Calculated properties

lutetium tellurate [P2_12_12, #18]
functional: PBE
calculated min. direct gap: 3.00 eV

TeO2 [P-3]
functional: r2SCAN+rVV10
volume per atom: 14.0 Å³ per atom
expt.: TeO2 (P41212): volume = 14.66 Å³/atom (diffraction)

MnNiGe [R3m]
functional: r2SCAN
heat of formation: -0.28 eV per atom

potassium tetrafluoroiodate(III) [P4/mmm, #123]
functional: PBE0
magnetization M: 0.00 Bohr magnetons per atom

NaB3CN2 [Cmcm, #63]
functional: r2SCAN
B_0: 110 GPa

Ba2PbWO6 [I4/m, #87]
functional: HSE06
calculated bandgap energy: 3.14 eV

Cs2ZnSiO4 [I-4, #82]
functional: a fit to the RPA's screening (on r2SCAN's bands)
reciprocal screening length: 1.37 Å⁻¹

Tl2AgAsS4 [I-42m], gap: HSE06, wavelength: 589, thickness: 500
functional: r2SCAN+rVV10 with independent particles and HSE06's gap, at long wavelengths
index of refraction n(λ → ∞) at the independent-particle level: 2.77
long-wavelength birefringence in the independent-particle approximation: 0.163

LaPS [Pnma]
functional: r2SCAN+rVV10
crystallographic density D_x: 4.85 g cm⁻³
energy above the convex hull of competing phases: -70 meV atom⁻¹
cohesive energy E_c: 5.54 eV per atom

CdThF6 [Cmmm]
functional: r2SCAN
magnetization M: 0.00 Bohr magnetons per atom

chromium monoselenide [P4_2/mmc, #131]
functional: HSE06
calculated bandgap energy: 1.66 eV

T2-MgAl2C2
functional: r2SCANh
magnetization M: 0.00 Bohr magnetons per atom

Ta2NbN3 [P-62m, #189]
functional: PBEsol, quasi-harmonic to first order
orientationally averaged linear TEC α at room temperature (GGA-PBEsol): 4.2 ppm/K
average α_L (PBEsol, 300–1000 K): 5.3 ppm/K
Grüneisen γ (PBEsol, 300 K): 1.53

half-Heusler magnesium silver antimonide
functional: r2SCAN+rVV10
heat of formation: -0.25 eV per atom

NaNbF6 [R-3]
functional: r2SCAN
B_0: 3 GPa
expt.: NaNbF6 (Fm-3m): bulk modulus = 14.6 GPa (high-pressure powder diffraction)

Li5Mg4SiAs3 [P-43m, #215]
functional: r2SCAN
volume per atom: 18.7 Å³ per atom

Tl2PtSe2 [Pbam, #55]
functional: r2SCAN
modulus of elasticity in shear: 10 GPa
modulus of elasticity: 27 GPa

SrNi3Pd2Si3 [Cmcm, #63], NM calculation
functional: r2SCAN
crystallographic density D_x: 6.80 g cm⁻³
cohesive energy E_c: 4.82 eV per atom
electronic density of states at the Fermi level N(E_F): 0.41 per eV per atom

MnBO3 [C2/c, #15]
functional: r2SCAN+U
calculated min. direct gap: 0.66 eV

Cs2AgAlF6 [P4/mmm, #123]
functional: r2SCAN
crystallographic density D_x: 4.96 g cm⁻³
cohesive energy E_c: 4.32 eV per atom

antimony tritelluride [C2/m, #12]
functional: r2SCAN+rVV10
calculated bandgap energy: 0.33 eV
expt.: Sb2Te3 (layered quintuple-layer structure, R-3m): band gap = 0.2 eV (scanning tunneling spectroscopy)

Rb2MnF5 [P4/mmm, #123]
functional: HSE06
lowering of the HSE06 energy gap when all spins are set parallel: 0.94 eV
HSE06 electronic gap with all magnetic moments aligned parallel: 3.12 eV

Cs2HgZnF6 [Fm-3m, #225]
functional: DD-r2SCANH with spin-orbit coupling
calculated bandgap energy: 6.06 eV

CsCuCl2 [Pa-3, #205]
functional: r2SCAN+rVV10
magnetization M: 0.00 Bohr magnetons per atom